{"formula": "InNb3", "sg": "Cmmm", "xc": "MS-B86bl", "E_f [eV atom⁻¹]": 0.01}
{"formula": "MoSi2Ta2Zr", "sg": "Fmm2", "xc": "vdW-DF-cx", "density of states within about 0.2 eV of the Fermi energy [states/eV per atom]": 0.636}
{"formula": "Ga2STe2", "sg": "Imm2", "xc": "DFT-HSE06", "volume [Å³ per atom]": 29.4}
{"formula": "AlCdGaSTe3", "sg": "P1", "xc": "TM", "harmonic average of the effective mass of holes over crystal directions [mₑ]": 0.377}
{"formula": "Nb2P3", "sg": "P-6m2", "xc": "DFT-HSE06", "remark": "doubtful: it includes the strain energy of another functional's geometry", "E_f [eV atom⁻¹]": -0.83}
{"formula": "CrRh2", "sg": "P63/mmc", "case": "+2% isotropic strain within the (11-20) plane", "xc": "DFT-r2SCAN", "density of states within about 0.2 eV of the Fermi energy [states/eV per atom]": 0.776, "elastic strain energy [meV atom⁻¹]": 17.23, "average in-plane normal stress (+ tensile, − compressive) [GPa]": 10.16}
{"formula": "Br5Cs2IZr", "sg": "I4mm", "case": "-1.6% isotropic strain within the (100) plane", "xc": "r²SCAN+rVV10", "calculated band gap E_g [eV]": 2.58}
{"formula": "FrSe2Y", "sg": "R-3m", "case": "uniaxially strained by -0.8% along [11-20]", "xc": "DFT-HSE06", "lowest Γ-point phonon frequency excluding acoustic modes (imaginary reported as negative) [cm⁻¹]": 46.27}
{"formula": "CdHgTe6Zn4", "sg": "P3m1", "xc": "DFT-HSE06", "volume [Å³ per atom]": 31.1}
{"formula": "Sc2Te3", "sg": "P-3m1", "xc": "r²SCAN+rVV10", "E_f [eV atom⁻¹]": -1.38}
{"formula": "N3Sc2Y", "sg": "Pmmn", "xc": "DFT-r2SCAN", "remark": "without LO-TO splitting", "highest optical phonon frequency at Γ [cm⁻¹]": 642}
{"formula": "4H-SZn", "case": "uniaxially strained by +1.2% along [11-20]", "xc": "vdW-DF3-opt2", "volume [Å³ per atom]": 19.7, "lab value": "unstrained SZn (4-layer polytype, P63mc): volume 19.81 Å³/atom (diffraction)"}
{"formula": "FH2K3", "sg": "I4/mmm", "xc": "DFT-PBEsol", "bulk modulus K [GPa]": 19}
{"formula": "ErFe2Si2", "sg": "I4/mmm", "case": "+2% isotropic strain within the (001) plane", "xc": "WC", "near-E_F spin polarization [%]": -82.74, "maximum spin magnetic moment on a single atom [μB]": 2.563}
{"formula": "ordered ZnSe0.125Te0.875", "sg": "P-42m", "xc": "DFT-r2SCAN", "remark": "doubtful", "direction-averaged lattice contribution to the thermal conductivity at 300 K [W m-1 K-1]": 12.51, "basal-plane (⊥ c) lattice thermal conductivity at T = 300 K [W m-1 K-1]": 12.72, "lattice contribution to the c-axis thermal conductivity at 300 K [W m-1 K-1]": 12.08, "mean κ_lat of the monoisotopic crystal at T = 300 K [W m-1 K-1]": 12.90}
{"formula": "La2O6PbTi", "sg": "R-3", "xc": "DFT-HSE06", "calculated band gap E_g [eV]": 3.15}
{"formula": "S6Sb3Sc", "sg": "R-3", "xc": "DFT-r2SCAN", "mass density [g/cm³]": 3.791, "⟨d_NN⟩ [Å]": 2.471, "lattice parameter along the a axis [Å]": 12.22, "lattice parameter c [Å]": 12.24, "mean interatomic distance between antimony and its 6 nearest neighbouring atoms [Å]": 2.879}
{"formula": "Mg4SnSiO8", "sg": "P3m1", "xc": "rigid-ion Morse (force field)", "remark": "without LO-TO splitting", "highest optical phonon frequency at Γ [cm⁻¹]": 888}
{"formula": "α-quartz GeO2", "sg": "P3121", "case": "+3% biaxial strain in the (0001) plane, other dimensions held", "xc": "DFT-PBEsol", "elastic strain energy [meV atom⁻¹]": 5.671, "average in-plane normal stress (+ tensile, − compressive) [GPa]": 2.113}
{"formula": "I6Rb2Zr", "sg": "Fm-3m", "xc": "r²SCAN+rVV10", "volume [Å³ per atom]": 42.3}
{"formula": "AuLi3", "sg": "Pm-3m", "xc": "DFT (LDA)", "remark": "doubtful", "⟨v_F⟩ [10⁵ m/s]": 6.963}
{"formula": "ordered In0.25Al0.75As0.25Sb0.75", "sg": "R3m", "xc": "PET-OMat-S (machine-learned potential)", "E_f [eV atom⁻¹]": -0.18}
{"formula": "ordered Hf0.5Zr0.5SeS0.25Te0.75", "sg": "Pm", "xc": "HSE06+D3(BJ)", "density of states within about 0.4 eV of the Fermi energy [states/eV per atom]": 0.110}
{"formula": "MgLu2GeO6", "sg": "R3", "xc": "SevenNet-0+D3(BJ) (machine-learned potential)", "lowest Γ-point phonon frequency excluding acoustic modes (imaginary reported as negative) [cm⁻¹]": 117.5}
{"formula": "CaCdCu4O6", "sg": "Pmm2", "case": "(100) in-plane biaxial strain of +3%, no out-of-plane cell relaxation", "xc": "DFT-PBEsol", "remark": "doubtful: two programs disagree under PBEsol", "elastic strain energy [meV atom⁻¹]": 9.504}
{"formula": "RbNa2P", "sg": "Fm-3m", "xc": "DD-RSH-CAM", "calculated direct gap E_g,dir [eV]": 1.652}
{"formula": "BaCoO8S2", "sg": "C2/m", "xc": "HISS", "lowest Γ-point phonon frequency excluding acoustic modes (imaginary reported as negative) [cm⁻¹]": -243.6}
{"formula": "Mg2SrY", "sg": "Fm-3m", "xc": "WC", "volume [Å³ per atom]": 30.3}
{"formula": "Rb4Au2HCl", "sg": "P2/m", "xc": "AM05", "calculated band gap E_g [eV]": 2.39}
{"formula": "Bi2In2OS5", "sg": "P1", "xc": "DFT-r2SCAN", "remark": "without LO-TO splitting", "highest optical phonon frequency at Γ [cm⁻¹]": 470}
{"formula": "Cu3IrMg2", "sg": "R-3m", "xc": "DFT (LDA)", "density of states within about 0.4 eV of the Fermi energy [states/eV per atom]": 0.417}
{"formula": "BaWS4", "sg": "I41/a", "xc": "SevenNet-0+D3(BJ) (machine-learned potential)", "E_f [eV atom⁻¹]": -1.19}